Computed values

With MACE-MPA-0+D3(BJ) (machine-learned potential), we obtain for Bi4SOSe2Cl4 (Cm) (remark: doubtful: it relaxed to a cell whose proportions differ from the given one's by over 8%) a volume of 27.0 A^3/atom. Calculations on LuVO4 (I41/amd) (on the lattice of BiVO4) with hybrid DFT (HSE06) yield a computed min. direct gap of 4.312 eV. In the lab, unstrained LuVO4 (I41/amd) shows a band gap of 3.87 eV (luminescence excitation spectra). Calculations on HfMoSn (I4mm) with DFT-PBEsol yield a volume of 18.8 A^3/atom. With r2SCAN+D3(BJ), we obtain for Li2AlGaI8 (C2) an electron effective mass of 1.15 m0. Calculations on WMo2Mn (Imm2) with DFT (r2SCAN) yield a volume of 14.5 A^3/atom. With optPBE-vdW, we obtain for ZrTa2C (Cmmm) (+2% biaxial strain in the (001) plane) a mean density of states in a window of roughly ±0.2 eV centred on E_F of 0.591 states/eV per atom, a mean Fermi speed of 3.344 10⁵ m/s, a strain-induced change in total energy of 16.16 meV per atom and a direction-averaged in-plane stress σ_ip (positive for tension) of 7.597 GPa. Calculations on Ta2Nb2S7Se (P3m1) with rVV10 yield a volume of 20.3 A^3/atom. Calculations on InGaAl3P5 (R3m) with DFT-PBEsol yield a volume of 21.3 A^3/atom.